Within anisotropic Eliashberg theory in r2SCAN, Sc3AsTe2 (C2/c) is found to have an anisotropic Eliashberg T_c (r2SCAN) of 0.0 K.

Ta5Ge3 (I4/mcm) was studied in anisotropic Eliashberg theory in r2SCAN, where its anisotropic Eliashberg T_c (r2SCAN) equals 0.7 K.

Li5Sn (P6/mmm) was studied in anisotropic Eliashberg theory in r2SCAN, where its anisotropic Eliashberg T_c (r2SCAN) equals 1.9 K.

Within anisotropic Eliashberg theory in r2SCAN, TiNb3C4 (Cmmm) is found to have an anisotropic Eliashberg T_c (r2SCAN) of 11.3 K.

Within anisotropic Eliashberg theory in r2SCAN, DyIr2Si2 (P4/nmm) is found to have an anisotropic Eliashberg T_c (r2SCAN) of 2.1 K.

Ti4N5 (I4/m) was studied in anisotropic Eliashberg theory in r2SCAN, where its anisotropic Eliashberg T_c (r2SCAN) equals 15.5 K.

Within anisotropic Eliashberg theory in r2SCAN, Sc4NbN5 (I4/m) is found to have an anisotropic Eliashberg T_c (r2SCAN) of 8.9 K.

Within anisotropic Eliashberg theory in r2SCAN, Zr2InC MAX phase is found to have an anisotropic Eliashberg T_c (r2SCAN) of 0.0 K.

ZrNbB3 (Cmcm) was studied in anisotropic Eliashberg theory in r2SCAN, where its anisotropic Eliashberg T_c (r2SCAN) equals 0.0 K.

Y3GeSe2 (Immm) was studied in anisotropic Eliashberg theory in r2SCAN, where its anisotropic Eliashberg T_c (r2SCAN) equals 0.0 K.

Y3Cu6Sn5 (Immm) was studied in anisotropic Eliashberg theory in r2SCAN, where its anisotropic Eliashberg T_c (r2SCAN) equals 0.0 K.

Sc5Tc2C7 (Cmmm) was studied in anisotropic Eliashberg theory in r2SCAN, where its anisotropic Eliashberg T_c (r2SCAN) equals 0.0 K.

Within anisotropic Eliashberg theory in r2SCAN, Ti6ON (P-31c) is found to have an anisotropic Eliashberg T_c (r2SCAN) of 0.0 K.

Within anisotropic Eliashberg theory in r2SCAN, NiAs-type palladium antimonide is found to have an anisotropic Eliashberg T_c (r2SCAN) of 1.2 K. Experiment gives PdSb (P63/mmc) a superconducting temperature of 1.5 K (B8_1).

LaPd2Al3 (P6/mmm) was studied in anisotropic Eliashberg theory in r2SCAN, where its anisotropic Eliashberg T_c (r2SCAN) equals 0.8 K. As measured, LaPd2Al3 (P6/mmm) has a superconducting temperature of 0.8 K.

Within anisotropic Eliashberg theory in r2SCAN, Ca4In2N (I41/amd) is found to have an anisotropic Eliashberg T_c (r2SCAN) of 0.0 K.